Calculated properties

| crystal | space group | system | experimental value | functional | remark | result |
|---|---|---|---|---|---|---|
| monoclinic Cd3Te2S | Cc | temperature: 300 | - | Boltzmann equation in r²SCAN | - | Tr(κL)/3 (r2SCAN, T = 300 K) 3.58 W/m-K; minimum over directions of the lattice thermal conductivity κl at 300 K from r2SCAN Boltzmann transport 3.33 W/m-K; κL,max/κL,min at 300 K (r2SCAN, BTE) 1.17; mean ratio of phonon line width to phonon frequency at 300 K (DFT-BTE, r2SCAN) 2.03 %; off-diagonal share of the lattice thermal conductivity at 300 K from r2SCAN Boltzmann transport 2.91 % |
| HfZrW4 | F-43m | - | - | r2SCAN meta-GGA | - | bulk modulus B 227 GPa |
| orthorhombic LaTiO3 | Pnma | - | - | r2SCAN meta-GGA | - | modulus of elasticity in shear 73 GPa; tensile modulus 191 GPa |
| cubic In5Se8 | F-43m | - | - | r²SCAN+rVV10, for the best-conducting or the mean polarisation | above a zero of ε1 at 0.83 eV that is too damped to count | lowest plasmon resonance energy (max-conductivity or avg. polarization) 15.97 eV |
| rhombohedral Ta3W5 | R-3m | - | - | r2SCAN meta-GGA | - | density ρ 18.31 g/cm³; decomposition energy ΔEd (compound minus competing phases) 18 meV per atom; cohesive energy 8.06 eV/atom; electronic density of states at the Fermi level N(EF) 0.47 per eV per atom |
| GaAlO3 | Pna21 | - | - | HSE06 hybrid DFT | - | lattice thermal conductivity along the most conductive direction at 300 K from the Boltzmann transport equation with HSE06 4.52 W/m-K |
| hexagonal YMgAl | P-62m | - | - | r2SCAN meta-GGA | - | E_form -0.36 eV/atom |
| hexagonal Y3InN2 | P63/mmc | - | - | r²SCAN, at 300 K with vibrations | - | vibrationally corrected r²SCAN volume at 300 K 19.14 A^3/atom |
| tetragonal Fe3CoAl4 | P4/mmm | nonmagnetic calculation | - | r2SCAN meta-GGA | - | density ρ 6.07 g/cm³; cohesive energy 4.33 eV/atom; electronic density of states at the Fermi level N(EF) 1.118 per eV per atom |
| tetragonal Ag2CuTaTe4 | P-42m | - | - | HSEsol | - | magnetic moment 0.00 μB/atom |
| hexagonal Ti4GaC2 | P63/mmc | - | - | r2SCAN meta-GGA | - | bulk modulus B 150 GPa |
| monoclinic zinc orthophosphate | C2/c | - | volume 12.80 Å³/atom (diffraction) | r²SCAN+rVV10 | - | volume per atom 11.6 A^3/atom |
| orthorhombic CuInTeS | I212121 | - | - | r2SCAN meta-GGA | - | computed Kane energy at the minimum direct band gap 3.31 eV |
| EuIr4In2Ge4 | I-42m | - | - | r2SCAN meta-GGA | - | modulus of elasticity in shear 82 GPa; tensile modulus 208 GPa |
| tetragonal Sc2Ni2Sn | P4/mbm | - | - | r2SCAN meta-GGA | - | Allen-Dynes logarithmic average frequency ωln calculated with the r2SCAN functional 16.2 meV; λL (clean limit, r2SCAN) 54 nm; intrinsic coherence length ξ0 from r²SCAN 734 nm; electron–phonon coupling constant times mean square phonon energy in r2SCAN 162 meV² |
| OII-titania | - | - | TiO2 (P42/mnm): thermal conductivity 9.3 W/(m K) (along c, 295 K, time-domain thermoreflectance); TiO2 (tetragonal): thermal conductivity 8.4 W/(m K) (single crystal, in the basal plane, 298 K) | r2SCAN meta-GGA | - | r2SCAN-BTE κl ∥ a at 300 K 6.28 W/m-K; κ_lat,b (300 K, BTE, r2SCAN) 6.70 W/m-K; κL along c at 300 K (r2SCAN-BTE) 4.15 W/m-K; phonon mean-free-path at a normalised accumulated thermal conductivity of 0.5 at 300 K (Peierls–Boltzmann equation, r²SCAN) 3.9 nm; κL (avg., isotopically pure, 300 K, r2SCAN-BTE) 5.73 W/m-K; four-phonon scattering rate of heat-carrying phonons normalized to their total rate at 300 K (Boltzmann equation, r2SCAN functional) 11.0 % |